Simulation summary

| Formula | Space group | Case | Method | Result | expt. |
|---|---|---|---|---|---|
| Mg4Zn3 | R-3 | Ag substituting for Mg (next to 8 Mg and 6 Zn), 1 in 16 | PBEsol | density of states within about 0.4 eV of the Fermi energy 0.294 states/eV per atom | - |
| hexagonal W2Cr2CN3 | P-6m2 | - | TM | density of states within about 0.4 eV of the Fermi energy 0.576 states/eV per atom | - |
| orthorhombic La4Cu3S4O4 | Fmm2 | neutral copper vacancy (V_Cu) (site 2 of 2), 30-atom simulation cell | r²SCAN | density of states within about 0.4 eV of the Fermi energy 0.476 states/eV per atom | - |
| monoclinic Rh2Ni5Al7 | P2/m | - | r²SCAN | density of states within about 0.4 eV of the Fermi energy 0.425 states/eV per atom | - |
| hexagonal Fe2Ni7 | P-62m | - | r²SCAN | density of states within about 0.4 eV of the Fermi energy 0.844 states/eV per atom; DOS spin polarization near EF -65.57 %; maximum site-projected spin moment 2.934 Bohr magnetons | - |
| hexagonal ZrAuZn4 | P6/mmm | neutral zirconium vacancy (V_Zr), 36-atom simulation cell | r2SCAN+SOC | density of states within about 0.4 eV of the Fermi energy 0.365 states/eV per atom | - |
| monoclinic ordered PtS1.5Te0.5 | Pm | - | r2SCAN+D3(BJ) | density of states within about 0.4 eV of the Fermi energy 0.153 states/eV per atom | - |
| tetragonal La2Cr2CSi2 | I4/mmm | - | r2SCAN+SOC | density of states within about 0.4 eV of the Fermi energy 0.743 states/eV per atom | - |
| Hf3WAl8 | Cm | neutral Hf-on-Al antisite (site 1 of 4), 36-atom cell | HSE06 | density of states within about 0.4 eV of the Fermi energy 0.388 states/eV per atom | - |
| CrMnRh6 | P4/mmm | - | optB86b-vdW | density of states within about 0.4 eV of the Fermi energy 1.004 states/eV per atom; DOS spin polarization near EF 30.48 %; maximum site-projected spin moment 2.881 Bohr magnetons | - |
| Sr2Pt2GaSn3 | P1 | - | PBEsol | density of states within about 0.4 eV of the Fermi energy 0.365 states/eV per atom | - |
| trigonal In3AlN3As | P3m1 | neutral antisite arsenic on the indium sublattice (As_In) (site 2 of 3), 32-atom simulation cell | r2SCAN-L | density of states within about 0.4 eV of the Fermi energy 0.086 states/eV per atom | - |
| orthorhombic ordered ScSe0.25S0.75 | Cmmm | bromine on the sulfur site (Br_S) (site 1 of 2), 1 out of 12 | r²SCAN | density of states within about 0.4 eV of the Fermi energy 0.532 states/eV per atom | - |
| rhombohedral HfSnTaSe6 | R3 | - | rev-vdW-DF2 | density of states within about 0.4 eV of the Fermi energy 0.303 states/eV per atom; energy of mixing ΔE_mix (reference states: Hf2TaSe6 and Sn2TaSe6, both in space group R-3) 8.611 meV/atom | - |
| orthorhombic UPd2Si2 | Fmmm | - | LDA | density of states within about 0.4 eV of the Fermi energy 1.559 states/eV per atom; maximum site-projected spin moment 1.798 Bohr magnetons | UPd2Si2 (I4/mmm): ordered moment = 1.96 μB (powder, for U, 4.2 K, neutron diffraction) |
| trigonal BaYCu2Ge2 | P-3m1 | lanthanum on the barium site (La_Ba), 1 out of 4 | PBEsol | density of states within about 0.4 eV of the Fermi energy 0.428 states/eV per atom | - |